DFT results

formula & space group & system & measured & method & atomic volume [Å³ per atom] \\
\hline
D022 NbAl$_3$ & I4/mmm, No. 139 & - & - & DFT-PBEsol & 15.7 \\
Al$_4$GaN$_4$As & I-4m2, No. 119 & - & - & DFT-r2SCAN & 12.5 \\
Zr$_4$ZnC$_2$Bi & P-6m2, No. 187 & - & - & DFT-r2SCAN & 17.9 \\
Y5Cu4Al & P4/mmm & - & - & DFT-r2SCAN & 21.3 \\
Cd4Pd2GaAl & P-6m2 & -1.2% biaxial strain in the (0001) plane & - & DFT-r2SCAN & 18.2 \\
C12H4I4O2S4 & P-1 & -0.5% biaxial strain in the (100) plane & unstrained C12H4I4O2S4 (P-1): volume 17.76 Å³/atom (300 K, diffraction) & optPBE-vdW & 17.6 \\
bcc Nb & - & - & volume 18.56 Å³/atom (diffraction) & TM & 17.8 \\
CuSn & I4/mmm, No. 139 & - & CuSn (P63/mmc): volume 19.33 Å³/atom (diffraction) & DFT-PBEsol & 18.9 \\
C$_2$HCl$_5$ & Pnma, No. 62 & at 2 GPa & - & HSE06+D3 & 19.1 \\
CdO & Fm-3m, No. 225 & under biaxial strain of -0.8% in the (001) plane & unstrained CdO (Fm-3m): volume 12.94 Å³/atom (diffraction) & DFT-r2SCAN & 13.1 \\
Ni$_7$Pt$_2$ & P-62m, No. 189 & - & - & EAM (force field) & 11.6 \\
Cu$_3$GeO$_4$ & I-42m, No. 121 & - & - & DFT-r2SCAN & 11.7 \\
Gd$_3$InO & Pm-3m, No. 221 & - & - & MACE-MPA-0 (machine-learned potential) & 23.2 \\
L10 CoPt & - & - & volume 13.34 Å³/atom (diffraction) & DFT-PBEsol & 12.9 \\
TiW$_2$TaC$_4$ & C2/m, No. 12 & - & - & DFT-r2SCAN & 10.5 \\
YIr$_2$GeP & I4mm, No. 107 & - & - & DFT-PBEsol & 16.3 \\
Hf$_2$ZrSn$_2$Se$_{10}$ & P-3m1, No. 164 & under biaxial strain of +2% in the (0001) plane & - & PET-MAD-S 1.6+D3(BJ) (machine-learned potential) & 26.4 \\
L12 FePd3 & Pm-3m & spins alternating (001) planes & - & DFT-PBEsol & 14.0 \\
anti-ReO3 Cu$_3$N & - & - & volume 13.87 Å³/atom (diffraction) & PET-OMat-S (machine-learned potential) & 13.8 \\
U$_2$NBiS$_2$ & P-4m2, No. 115 & - & - & rVV10 & 20.9 \\
Cd$_3$GeTe$_4$ & Pm-3m, No. 221 & - & - & rMS-RPBEl & 27.7 \\
Li$_2$RuO$_3$ & Immm, No. 71 & - & - & MACE-MPA-0 (machine-learned potential) & 9.1 \\
MgCdHgS3 & C222 & - & - & DFT-PBEsol & 24.2 \\
Co$_2$PdPt$_2$ & C2/m, No. 12 & - & - & DFT-PBEsol & 13.3 \\